Computed values

At the G0W0 from r2SCAN level, InNbO4 in P2/c shows a smallest direct quasiparticle gap from G0W0 on top of r2SCAN of 5.17 eV and an E$_g$,dir − E$_g$ (G0W0 on r2SCAN) of 0.12 eV. According to G0W0 from r2SCAN, Ca$_4$HgO$_5$ in C2/m has a smallest direct quasiparticle gap from G0W0 on top of r2SCAN of 3.67 eV and an E$_g$,dir − E$_g$ (G0W0 on r2SCAN) of 0.38 eV. At the G0W0 from r2SCAN level, pyrochlore Sc$_2$Si$_2$O$_7$ shows a smallest direct quasiparticle gap from G0W0 on top of r2SCAN of 6.87 eV and an E$_g$,dir − E$_g$ (G0W0 on r2SCAN) of 0.10 eV. At the G0W0 from r2SCAN level, Bi$_3$ScO$_6$ in R$\bar{3}$ (start: r²SCAN) shows a smallest direct quasiparticle gap from G0W0 on top of r2SCAN of 3.26 eV and an E$_g$,dir − E$_g$ (G0W0 on r2SCAN) of 0.06 eV. At the G0W0 from r2SCAN level, tetragonal ZrOS in P4/nmm shows a smallest direct quasiparticle gap from G0W0 on top of r2SCAN of 1.85 eV and an E$_g$,dir − E$_g$ (G0W0 on r2SCAN) of 0.00 eV. According to G0W0 from r2SCAN, BaTa$_2$O$_6$ in Pbam (start: r²SCAN) has a smallest direct quasiparticle gap from G0W0 on top of r2SCAN of 5.55 eV and an E$_g$,dir − E$_g$ (G0W0 on r2SCAN) of 0.67 eV. In the lab, BaTa2O6 (tetragonal, P4/mbm) shows a band gap of 3.8 eV. According to G0W0 from r2SCAN, B3 CaS has a smallest direct quasiparticle gap from G0W0 on top of r2SCAN of 5.56 eV and an E$_g$,dir − E$_g$ (G0W0 on r2SCAN) of 0.08 eV. As measured, CaS (NaCl type, Fm-3m) has a smallest direct gap of 5.34 eV (single crystal, 2 K, direct gap at X point). At the G0W0 from r2SCAN level, GaNaTe2 in I4/mcm (start: r²SCAN) shows a smallest direct quasiparticle gap from G0W0 on top of r2SCAN of 1.45 eV and an E$_g$,dir − E$_g$ (G0W0 on r2SCAN) of 0.20 eV. At the G0W0 from r2SCAN level, Sc$_2$O$_2$S in P6$_3$/mmc (start: r²SCAN) shows a smallest direct quasiparticle gap from G0W0 on top of r2SCAN of 4.34 eV and an E$_g$,dir − E$_g$ (G0W0 on r2SCAN) of 0.46 eV. At the G0W0 from r2SCAN level, Sb$_2$(SO$_3$)$_2$(SO$_4$) in C2/c (start: r²SCAN) shows a smallest direct quasiparticle gap from G0W0 on top of r2SCAN of 6.56 eV and an E$_g$,dir − E$_g$ (G0W0 on r2SCAN) of 0.15 eV. At the G0W0 from r2SCAN level, Y$_2$Si$_2$O$_7$ in Fd$\bar{3}$m shows a smallest direct quasiparticle gap from G0W0 on top of r2SCAN of 7.78 eV and an E$_g$,dir − E$_g$ (G0W0 on r2SCAN) of 0.12 eV. At the G0W0 from r2SCAN level, cubic CsK$_2$Sb (start: r²SCAN) shows a smallest direct quasiparticle gap from G0W0 on top of r2SCAN of 2.23 eV and an E$_g$,dir − E$_g$ (G0W0 on r2SCAN) of 0.00 eV. As measured, it has a band gap of 1.0 eV (cubic, AlCu2Mn type, p-type). According to G0W0 from r2SCAN, ZrNCl in R-3m (start: r²SCAN) has a smallest direct quasiparticle gap from G0W0 on top of r2SCAN of 3.41 eV and an E$_g$,dir − E$_g$ (G0W0 on r2SCAN) of 0.35 eV. Experiment gives it a smallest direct gap of 3.4 eV (at an unstated temperature, by optical absorption). According to G0W0 from r2SCAN, K2HgGeTe4 in I-42m has a smallest direct quasiparticle gap from G0W0 on top of r2SCAN of 1.36 eV and an E$_g$,dir − E$_g$ (G0W0 on r2SCAN) of 0.11 eV. According to G0W0 from r2SCAN, Y$_2$(SeO$_3$)$_2$(SeO$_4$) in C2/c has a smallest direct quasiparticle gap from G0W0 on top of r2SCAN of 6.33 eV and an E$_g$,dir − E$_g$ (G0W0 on r2SCAN) of 0.07 eV. According to G0W0 from r2SCAN, YBO$_3$ in Cmcm has a smallest direct quasiparticle gap from G0W0 on top of r2SCAN of 8.27 eV and an E$_g$,dir − E$_g$ (G0W0 on r2SCAN) of 0.02 eV.